Simulation summary

compound & space group & case & functional & remark & result & experiment \\
\hline
Ir$_{3}$InB (iridium indium boride) & R$\bar{3}$m & - & BEEF-vdW & - & electronic DOS in a window of about ±0.2 eV centered on the Fermi energy 0.590 states/eV per atom & - \\
Mg2Pt4AlGa3 & Fmm2 & - & r2SCAN & - & volume per atom 17 Å³ per atom & - \\
SiSb4Se7 & P-3m1 & - & PBE0-1/3+SOC & - & calculated E$_{g}$ (direct) 0.784 eV & - \\
Ag2CdSTe & P3m1 & - & BEEF-vdW & - & E$_{f}$ -0.2 eV per atom & - \\
Hf$_{2}$TiPd$_{2}$Ni$_{2}$Sb$_{4}$ & Pm & at p = 16 GPa & r2SCAN & - & largest Sb–ligand distance in the first coordination shell 3.024 Å; volume strain ε$_{V}$ -10.10 % & - \\
Na$_{2}$SiSe$_{3}$ & Cmc2$_{1}$ & (001) plane strained biaxially by +1%, remaining dimensions unchanged & TASK & - & calculated band gap 3.7 eV & - \\
Y5N & R-3m & - & r2SCAN & - & electronic DOS in a window of about ±0.2 eV centered on the Fermi energy 1.004 states/eV per atom; Voigt–Reuss–Hill shear modulus 27.18 GPa; Young's modulus E in the Hill approximation 69.86 GPa; elastic stiffness coefficient c$_{11}$ 112.9 GPa; elastic stiffness coefficient c$_{12}$ 38.19 GPa; elastic stiffness coefficient c$_{13}$ 17.26 GPa & - \\
In$_{3}$Ga$_{2}$BAs$_{6}$ & P3m1 & - & HSE06 & - & calculated band gap 0.0 eV & - \\
Mg7CdSi4 & P-43m & +2.25% shear strain between [110] and [001] & PET-OMat-S (machine-learned potential) & - & strain energy E$_{s}$ 1.389 meV atom⁻¹; τ$_{shear}$ 0.903 GPa & - \\
Na2AgRhCl6 & Fm-3m & - & PBEsol & - & E$_{f}$ -1.0 eV per atom & - \\
lapieite (CuNiSbS$_{3}$) & - & ε$_{biax}$ = +1% in the (001) plane & r2SCAN & - & a-axis lattice constant 4.949 Å; unit-cell edge length b 7.511 Å; lattice parameter c 12.23 Å; calculated density 4.972 g/cc; ⟨d$_{NN}$⟩ 2.280 Å; shortest bond length from Cu to its first coordination sphere 2.271 Å & CuNiSbS3 (P212121): a = 4.9, b = 7.422, c = 12.508 Å (X-ray diffraction, on the paper's own axes); unstrained CuNiSbS3 (lapieite, P212121): density 4.966 g/cm³ (calculated from X-ray cell) \\
intermetallic Sc$_{4}$Pt$_{3}$Zn & P4/mmm & ε$_{biax}$ = -0.8% in the (001) plane & r2SCAN & doubtful & strain energy E$_{s}$ 1.751 meV atom⁻¹ & - \\
Mg$_{6}$OsS$_{6}$O$_{2}$ & I4/mmm & - & r2SCAN & - & CBM effective mass 1.72 m₀ & - \\
AgSb$_{2}$F$_{12}$ & P$\bar{1}$ & (001) plane strained biaxially by +1.6%, remaining dimensions unchanged & rVV10 & doubtful: the average over energy may be far from the value at the Fermi level itself, and can even change the other way & electronic DOS in a window of about ±0.4 eV centered on the Fermi energy 0.256 states/eV per atom & - \\
KNi2S2 & I4/mmm & - & r2SCAN & - & electronic DOS in a window of about ±0.2 eV centered on the Fermi energy 1.127 states/eV per atom; Voigt–Reuss–Hill shear modulus 22.19 GPa; Young's modulus E in the Hill approximation 57.39 GPa; elastic stiffness coefficient c$_{11}$ 93.85 GPa; elastic stiffness coefficient c$_{12}$ 16.72 GPa; elastic stiffness coefficient c$_{13}$ 33.79 GPa & - \\
CaCu$_{2}$O$_{3}$ (calcium copper oxide) & Cmmm & - & PBEsol & - & Debye temperature from elastic wave velocities 454.6 K & - \\
CsAs$_{4}$N$_{3}$O$_{6}$ & P6/mmm & - & GAM & - & volume per atom 19 Å³ per atom & - \\
Zr$_{6}$RuS (zirconium ruthenium sulfide) & P$\bar{1}$ & - & HSE06 & - & volume per atom 21 Å³ per atom & - \\
HfN (hafnium nitride) & P$\bar{6}$2m & - & AM05 & - & volume per atom 12 Å³ per atom & HfN (Fm-3m): volume 11.53 Å³/atom (diffraction) \\
alpha-quartz SiO$_{2}$ & - & strained +4.5% in shear between [0001] and [11$\bar{2}$0] & PBEsol & doubtful: the differences between the cells may be largely numerical noise or rounding & CBM effective mass 0.50 m₀ & SiO2 (amorphous): electron mass 0.5 m_e (film, tunnelling effective mass, thermally grown thin oxide, Fowler-Nordheim tunnelling) \\
KSc2NbO6 & R3 & - & PBEsol & doubtful & directionally averaged hole effective mass (harmonic mean) 1.897 m₀ & - \\
intermetallic TaW$_{3}$Cu$_{2}$ & Cmmm & -3% strain applied along the [010] axis & EAM (force field) & doubtful: it relaxed to a cell whose proportions differ from the given one's by over 8% & strain energy E$_{s}$ 11.26 meV atom⁻¹; uniaxial stress (+ tensile, − compressive) -7.766 GPa & - \\
intermetallic Sr$_{2}$RhZn & Amm2 & - & SevenNet-l3i5 (machine-learned potential) & - & bulk modulus B$_{0}$ 38 GPa & - \\
C$_{26}$H$_{12}$S$_{8}$ & P$\bar{1}$ & - & r2SCAN+D3(BJ) & doubtful & CBM effective mass 3.07 m₀ & - \\